First-principles data

SrGe2Te3 [P-3m1] was studied in PET-OMAD-S (machine-learned potential), where its shear modulus (Hill average) equals 27.11 GPa, its Young's modulus (Hill average) equals 67.36 GPa, its elastic constant C11 equals 75.57 GPa, its elastic constant C12 equals 17.31 GPa, its elastic constant C13 equals 34.91 GPa and its elastic constant C33 equals 68.12 GPa.

D019 WCo3 [P63/mmc] was studied in EAM (force field), where its lowest optical phonon at the zone centre (negative if imaginary) equals -90.01 cm⁻¹.

Within PET-MAD-S 1.6 (machine-learned potential), BaPdSb2 [#63] is found to have a volume of 28.4 Å³ per atom.

Within DFT-LDA, Cu3Ni2 [#164] (remark: doubtful: it includes the strain energy of another functional's geometry) is found to have an energy of formation of 0.32 eV per atom.

Within GLLB-SC, BaBiMg2Sb [#156] is found to have a mean electron mass of 0.34 electron masses.

Within EAM (force field), TiAl3 [Pmmm] (remark: doubtful: it relaxed to a cell whose proportions differ from the given one's by over 8%) is found to have a volume of 17.1 Å³ per atom.

Within PET-MAD-S 1.6+D3(BJ) (machine-learned potential), K2S4SnTh [#10] is found to have an elastic Debye temperature of 276.3 K.

Ge2HfNbTa2 [#63] (P = 5 GPa) was studied in DFT (r2SCAN), where its longest distance from Hf to its first shell of neighbours equals 2.744 Å and its change in volume equals -2.664 %.

Within DFT (r2SCAN), MnO3Zr [#148] is found to have a density of 5.275 g/cm³, a mean distance to the nearest neighbour of 2.059 Å, a lattice constant a of 5.427 Å, a lattice constant c of 14.38 Å and a mean distance from the Zr site to its 6 nearest neighbours of 2.117 Å.

Within DFT (PBEsol), AgBr4Cs5 [#139] (remark: without LO-TO splitting) is found to have a top optical phonon of 90 cm⁻¹.

Within hybrid DFT (HSE06), Sc2GaAl [Fm-3m] is found to have a bulk modulus of 77 GPa.

Within hybrid DFT (HSE06), ordered Hf0.5Ti2.5MoGa2 [#12] (under biaxial strain of +2.4% in the (001) plane) is found to have a density of states within about 0.4 eV of the Fermi level of 0.364 states/eV per atom, an energy relative to the unstrained cell of 15.95 meV/atom and a mean in-plane stress, positive in tension of 6.296 GPa.

Within DD-RSH-CAM, Au2HgSSe3Si [#8] (using the Ag2HgSiSSe3 cell parameters) is found to have a computed band gap of 1.24 eV.

Within DFT (PBEsol), AuBr2Cs [#12] is found to have a computed band gap of 3.26 eV.

Within DFT (r2SCAN), Hg3PbSe3Te [#8] (remark: doubtful) is found to have a hole mass (harmonic mean over directions) of 1.274 m_e.

Within DFT (PBEsol), GaInMg5 [#123] (remark: without LO-TO splitting) is found to have a top optical phonon of 260 cm⁻¹.

Lu2MgO6Ti [#148] was studied in PET-OMAD-S (machine-learned potential), where its volume equals 11.7 Å³ per atom.

SrH4O2BrCl [Cm] was studied in DFT (PBEsol) (remark: doubtful), where its hole mass (harmonic mean over directions) equals 2.072 m_e, its longitudinal speed of sound in a polycrystal equals 2.772 km/s, its transverse speed of sound in a polycrystal equals 1.332 km/s and its elastic Debye temperature equals 170.7 K.

SrMgAl2 [R3m] was studied in DFT (PBEsol), where its lowest optical phonon at the zone centre (negative if imaginary) equals 73.89 cm⁻¹.

Within PET-OMat-S (machine-learned potential), ordered LaSn0.25Ge0.75 [#8] (under biaxial strain of -3% in the (010) plane) is found to have an energy relative to the unstrained cell of 17.86 meV/atom and a mean in-plane stress, positive in tension of -3.289 GPa.

Within DFT (r2SCAN), ordered In0.5Al0.5Sb [#156] (under biaxial strain of -2.25% in the (0001) plane) is found to have a volume of 31.2 Å³ per atom.

fluorite-type PtAl2 [Fm-3m] (-2.4% uniaxial strain along [111]) was studied in DFT (PBEsol), where its volume equals 17.0 Å³ per atom. Experimentally, unstrained PtAl2 (Fm-3m) has a volume of 17.20 Å³/atom (diffraction).

Within optPBE-vdW, Cd3HgSeTe5Zn2 [#8] is found to have an energy of formation of -0.40 eV per atom.

Within OFR2, Nb2PdS4Se2 [#12] is found to have a density of states within about 0.2 eV of the Fermi level of 0.169 states/eV per atom.

Within vdW-DF-cx, Zr3Ir6FeCo2 [C2/m] (remark: not the ground state) is found to have a net moment of 0.18 μB per atom.

AlMoNiRu [#216] was studied in rMS-RPBEl, where its volume equals 13.6 Å³ per atom.

B2SiGe3P2 [C2] was studied in MACE-MPA-0 (machine-learned potential), where its longitudinal speed of sound in a polycrystal equals 6.532 km/s, its transverse speed of sound in a polycrystal equals 3.400 km/s and its elastic Debye temperature equals 446.6 K.

Within DFT (PBEsol), LiSrZn [#129] is found to have a lowest optical phonon at the zone centre (negative if imaginary) of 65.33 cm⁻¹.

Within DFT (PBEsol), Be4CdZn3Te8 [P3m1] is found to have a bulk modulus of 52 GPa.

Within DFT (r2SCAN), CRh3Sm [#221] (remark: doubtful: the cell isn't fully relaxed) is found to have a net moment of 1.03 μB per atom.

GeTiV [#139] (-0.5% strain applied along the [100] axis) was studied in DFT (PBEsol), where its volume equals 14.6 Å³ per atom.

Within hybrid DFT (HSE06), AsB3PSb [#8] (remark: doubtful: it includes the strain energy of another functional's geometry) is found to have an energy of mixing from B3As2Sb and B3P2Sb in the Imm2 structure of 3.623 meV/atom.